Simulation summary

[r²SCAN+U] BaMnO(PO4) [C2/m]: atomic volume = 15 A^3/atom
[DFT-PBE] LaAlO₃ [Imma, no. 74]: atomic volume = 11 A^3/atom; vs observed: LaAlO3 (Pm-3m): volume 11.08 Å³/atom (diffraction)